DFT results

AlB2-type B2Zr, ε_biax = -1% in the (10-10) plane by MACE-MPA-0 (machine-learned potential) (remark: without LO-TO splitting) → highest zone-center phonon frequency 739 cm-1
Mo2STe3 in P-3m1, #164, ε_biax = -1% in the (0001) plane by rVV10 (remark: without LO-TO splitting) → highest zone-center phonon frequency 378 cm-1
TiAl3-type Pd3V, under +4.5% shear between [100] and [001] by SevenNet-l3i5 (machine-learned potential) (remark: without LO-TO splitting) → highest zone-center phonon frequency 232 cm-1
L12 CrPt3 by GGA-PBEsol (remark: without LO-TO splitting) → highest zone-center phonon frequency 207 cm-1
Pt2RhAl in P4/mmm by MACE-MPA-0 (machine-learned potential) (remark: without LO-TO splitting) → highest zone-center phonon frequency 217 cm-1
CdGeAsSb in Cc, +2% biaxial strain in the (100) plane, other dimensions held by GGA-PBEsol (remark: without LO-TO splitting) → highest zone-center phonon frequency 233 cm-1
As4GeMg2Pb in I-4, #82 by MACE-MPA-0 (machine-learned potential) (remark: without LO-TO splitting) → highest zone-center phonon frequency 294 cm-1
CuMgP in P63mc, #186 by PET-OMAD-S (machine-learned potential) (remark: doubtful: it relaxed to a cell whose proportions differ from the given one's by over 8%; without LO-TO splitting) → highest zone-center phonon frequency 337 cm-1
Pb2SeTe in P4/nmm, +2.4% biaxial strain in the (001) plane, other dimensions held by GGA-PBEsol (remark: without LO-TO splitting) → highest zone-center phonon frequency 124 cm-1
Mg3Cu2In in P4/mmm by HSE (remark: without LO-TO splitting) → highest zone-center phonon frequency 249 cm-1
CoLa6O12 in R-3, #148 by r²SCAN (remark: without LO-TO splitting) → highest zone-center phonon frequency 558 cm-1
AsLaO6Pt in P312, #149 by HISS (remark: without LO-TO splitting) → highest zone-center phonon frequency 770 cm-1
Al4As3Bi in P-43m, on the lattice of Ga4As3Bi by r²SCAN (remark: without LO-TO splitting) → highest zone-center phonon frequency 388 cm-1
BiBr2SbTe2 in Pm, #6, keeping the BiSbTe2I2 lattice by r2SCAN+D3(BJ) (remark: without LO-TO splitting) → highest zone-center phonon frequency 173 cm-1
MgZnGe in F-43m by AM05 (remark: without LO-TO splitting) → highest zone-center phonon frequency 234 cm-1
infinite-layer CuO2Sr in P4/mmm, #123, ε_biax = +0.8% in the (001) plane by PET-OMAD-S (machine-learned potential) (remark: without LO-TO splitting) → highest zone-center phonon frequency 477 cm-1; vs experiment: unstrained CuO2Sr (Cmcm): highest zone-centre phonon 580 cm⁻¹ (single crystal, polarized far-infrared reflectivity fit)